Simulation summary

A cadmium atom occupying a tantalum lattice site (3-fold site) in trigonal Ba₅Ta₄O₁₅ (No. 164) (substitution level 1/4) was studied in evGW0@r2SCAN (remark: doubtful), where its calculated width of the largest electronic gap close to E_F equals 2.002 eV. Measurements on Ba5Ta4O15 (P-3m1) find a band gap of 4.06 eV (undoped). Within TASK, a rhenium atom occupying a silicon lattice site (site 1 of 2) in 4H-SiC (substitution level 1/16) is found to have a calculated width of the largest electronic gap close to E_F of 1.197 eV and a calculated HOMO-LUMO energy gap ΔE_HL of 0.000 eV. When undoped SiC (4H, P63mc) is measured, the band gap is 3.26 eV (below 5 K). A beryllium atom occupying a silicon lattice site in cubic Mg₂SiO₄ (No. 227) (substitution level 1/4) was studied in GAM, where its calculated width of the largest electronic gap close to E_F equals 4.789 eV and its calculated HOMO-LUMO energy gap ΔE_HL equals 0.000 eV. Experiment gives undoped Mg2SiO4 (forsterite, olivine, Pnma) a band gap of 8.8 eV (approximate). Within mBJ, monoclinic GaAl₂B₃N₆ (No. 6) is found to have a calculated width of the largest electronic gap close to E_F of 4.308 eV and a calculated HOMO-LUMO energy gap ΔE_HL of 4.308 eV. monoclinic ZnMoO₄ (No. 12) was studied in DD-RSH-CAM, where its calculated width of the largest electronic gap close to E_F equals 6.873 eV and its calculated HOMO-LUMO energy gap ΔE_HL equals 6.873 eV. In the lab, ZnMoO4 (P2/c) shows an optical gap of 3.17 eV (at an unstated temperature, by optical absorption, on a powder of microcrystals). chalcopyrite MgSiP₂ (No. 122) was studied in DSH, where its calculated width of the largest electronic gap close to E_F equals 2.209 eV and its calculated HOMO-LUMO energy gap ΔE_HL equals 2.209 eV. When it is measured, the band gap is 2.34 eV (chalcopyrite, UV-vis-NIR transmittance). Within DFT-HSE06, monoclinic Rb₂Ag₂GeS₄ (No. 15) is found to have a calculated width of the largest electronic gap close to E_F of 3.068 eV and a calculated HOMO-LUMO energy gap ΔE_HL of 3.068 eV. A neutral Cd vacancy in CdIn2Se4 (I-42m) (28-atom cell) was studied in HISS (remark: doubtful: the cell, or its vacuum, may be too small for this result), where its calculated width of the largest electronic gap close to E_F equals 1.189 eV and its calculated HOMO-LUMO energy gap ΔE_HL equals 1.189 eV. In the lab, undoped CdIn2Se4 (P-42m) shows a band gap of 1.55 eV (photocurrent spectral response in a photoelectrochemical cell).